Crystal, Space group, Case, experimental value, Theory, Result
TiTaN, #156, "carbon-on-nitrogen substitution (C_N), 1 in 9", -, r²SCAN, unit-cell parameter a 3.031 Å; unit cell dimension c 4.843 Å; ⟨d⟩ from the doped site to its 6 NNs 2.140 Å; volume change per atom 0.421 %
Ca₂GeS₄, #40, "gallium-on-germanium substitution (Ga_Ge), 1 in 4", -, r²SCAN, unit-cell parameter a 9.485 Å; cell length b 9.882 Å; unit cell dimension c 6.913 Å; ⟨d⟩ from the doped site to its 4 NNs 2.276 Å; volume change per atom -0.535 %
MgRuIrSn, #216, -, -, r²SCAN, unit-cell parameter a 6.292 Å
TaCo4Ag, F-43m, -, -, r²SCAN, unit-cell parameter a 6.739 Å
Cd3Zn3STe5, P1, "In substituting for Zn (site 1 of 3), 1 in 6", -, r²SCAN, unit-cell parameter a 4.443 Å; cell length b 7.243 Å; unit cell dimension c 11.72 Å; ⟨d⟩ from the doped site to its 4 NNs 2.882 Å; volume change per atom 2.856 %
CaAg₂SnS₄, #121, -, -, r²SCAN, unit-cell parameter a 6.158 Å; unit cell dimension c 10.81 Å
wurtzite GaAs, #186, -, "a = 3.989, c = 6.564 Å (powder)", HSE, unit-cell parameter a 4.005 Å; unit cell dimension c 6.600 Å
Hf3Fe2In3, P31m, "Zn substituting for In, 1 in 9", -, r²SCAN, unit-cell parameter a 7.211 Å; unit cell dimension c 3.225 Å; ⟨d⟩ from the doped site to its 12 NNs 2.987 Å; volume change per atom -1.295 %
Mg₂Zn₆S₅Se₃, #156, "mercury-on-zinc substitution (Hg_Zn) (site 3 of 6), 1 in 18", -, r²SCAN, unit-cell parameter a 3.944 Å; unit cell dimension c 25.85 Å; ⟨d⟩ from the doped site to its 4 NNs 2.583 Å; volume change per atom 1.151 %
AgIn₂PSe₂, #119, -, -, HSE, unit-cell parameter a 4.202 Å; unit cell dimension c 18.61 Å
Nb₂MoGe₆, #21, -, -, r²SCAN, unit-cell parameter a 4.917 Å; cell length b 8.594 Å; unit cell dimension c 6.729 Å; theoretical density 8.380 g/cm3; average nearest-neighbor distance 2.646 Å; shortest interatomic distance d_min 2.638 Å
V₃Fe, #123, -, -, GGA-PBEsol, unit-cell parameter a 4.077 Å; unit cell dimension c 2.879 Å; theoretical density 7.239 g/cm3; average nearest-neighbor distance 2.496 Å; mean separation ⟨d⟩ between vanadium and its 8 closest neighbors 2.496 Å
CaF₂, #225, "lead-on-calcium substitution (Pb_Ca), 1 in 16", -, HSE, unit-cell parameter a 5.500 Å; ⟨d⟩ from the doped site to its 8 NNs 2.503 Å; volume change per atom 1.812 %
SrMgPdSi₂, #119, -, -, r²SCAN, unit-cell parameter a 4.270 Å; unit cell dimension c 10.85 Å; theoretical density 4.609 g/cm3; average nearest-neighbor distance 2.650 Å; shortest interatomic distance d_min 2.381 Å
AgZn₄, #139, -, -, r²SCAN, unit-cell parameter a 2.762 Å; unit cell dimension c 19.39 Å; theoretical density 8.296 g/cm3; average nearest-neighbor distance 2.713 Å; shortest interatomic distance d_min 2.701 Å
ZnAs2, P21/c, "Pb substituting for Zn (site 2 of 2), 1 in 8", -, r²SCAN, unit-cell parameter a 9.553 Å; cell length b 7.798 Å; unit cell dimension c 8.032 Å; ⟨d⟩ from the doped site to its 4 NNs 2.882 Å; volume change per atom 3.620 %
ordered Sn₀.₀₆₂₅Ge₀.₀₆₂₅Si₀.₈₇₅, #216, -, -, HSE, unit-cell parameter a 7.808 Å; unit cell dimension c 11.04 Å
Sn₃PtS₃Se₅, #156, -, -, r2SCAN+rVV10, unit-cell parameter a 3.736 Å; unit cell dimension c 23.67 Å
Ruddlesden–Popper Sr₃Ti₂O₇, #139, "zirconium-on-titanium substitution (Zr_Ti), 1 in 8", -, r²SCAN, unit-cell parameter a 3.934 Å; unit cell dimension c 20.42 Å; ⟨d⟩ from the doped site to its 6 NNs 2.049 Å; volume change per atom 2.010 %
Ge7C5, Cm, -, -, r²SCAN, unit-cell parameter a 12.21 Å; cell length b 3.151 Å; unit cell dimension c 9.494 Å
Co₅Pd₄Ni, #156, "platinum-on-cobalt substitution (Pt_Co) (site 3 of 5), 20% Pt", -, r²SCAN, unit-cell parameter a 2.670 Å; unit cell dimension c 21.30 Å; ⟨d⟩ from the doped site to its 12 NNs 2.718 Å; volume change per atom 3.969 %
ZrCo₂BSi, #107, "palladium-on-cobalt substitution (Pd_Co), 1 in 10", -, r²SCAN, unit-cell parameter a 3.624 Å; unit cell dimension c 9.079 Å; ⟨d⟩ from the doped site to its 4 NNs 2.274 Å; volume change per atom 1.938 %
Ba₂Au₃Ge, #25, "palladium-on-gold substitution (Pd_Au) (next to 3 Au), 8.33% Pd", -, r²SCAN, unit-cell parameter a 4.459 Å; cell length b 4.686 Å; unit cell dimension c 8.046 Å; ⟨d⟩ from the doped site to its 3 NNs 2.773 Å; volume change per atom -0.469 %
Rh2O3(II)-type Fe₂O₃, #60, "zinc-on-iron substitution (Zn_Fe), 1 in 16", -, r²SCAN, unit-cell parameter a 7.510 Å; cell length b 5.076 Å; unit cell dimension c 5.235 Å; ⟨d⟩ from the doped site to its 6 NNs 2.113 Å; volume change per atom -0.412 %
Fe₄Co, #164, -, -, GGA-PBEsol, unit-cell parameter a 2.428 Å; unit cell dimension c 19.25 Å; theoretical density 9.540 g/cm3; average nearest-neighbor distance 2.368 Å; shortest interatomic distance d_min 2.343 Å
RhPt₅, #123, "palladium-on-platinum substitution (Pd_Pt) (site 3 of 3), 1 in 45", -, r²SCAN, unit-cell parameter a 2.762 Å; unit cell dimension c 11.82 Å; ⟨d⟩ from the doped site to its 12 NNs 2.758 Å; volume change per atom -0.064 %
CeLaO₂, #166, "strontium-on-lanthanum substitution (Sr_La), 1 in 7", -, r²SCAN, unit-cell parameter a 3.572 Å; unit cell dimension c 17.53 Å; ⟨d⟩ from the doped site to its 6 NNs 2.547 Å; volume change per atom 0.009 %
CdZn2Te3, Cmc21, "As substituting for Te (next to 1 Cd and 3 Zn), 1 in 18", -, r²SCAN, unit-cell parameter a 13.17 Å; cell length b 7.621 Å; unit cell dimension c 7.219 Å; ⟨d⟩ from the doped site to its 4 NNs 2.457 Å; volume change per atom -1.486 %
Sc₂SbS, #59, -, -, r²SCAN, unit-cell parameter a 3.904 Å; cell length b 6.539 Å; unit cell dimension c 6.866 Å; theoretical density 4.618 g/cm3; average nearest-neighbor distance 2.721 Å; mean separation ⟨d⟩ between antimony and its 6 closest neighbors 2.901 Å
PdAu, #12, -, -, r²SCAN, unit-cell parameter a 9.409 Å; cell length b 2.869 Å; unit cell dimension c 4.879 Å
TaWV₂S₈, #187, "nitrogen-on-sulfur substitution (N_S) (site 4 of 4), 1 in 24", -, rVV10, unit-cell parameter a 3.245 Å; unit cell dimension c 24.40 Å; ⟨d⟩ from the doped site to its 3 NNs 2.036 Å; volume change per atom -0.778 %
IrBi₂, #12, -, -, GGA-PBEsol, unit-cell parameter a 12.92 Å; cell length b 4.104 Å; unit cell dimension c 5.865 Å; theoretical density 13.41 g/cm3; average nearest-neighbor distance 2.771 Å; β angle of the conventional unit cell 103.6 degrees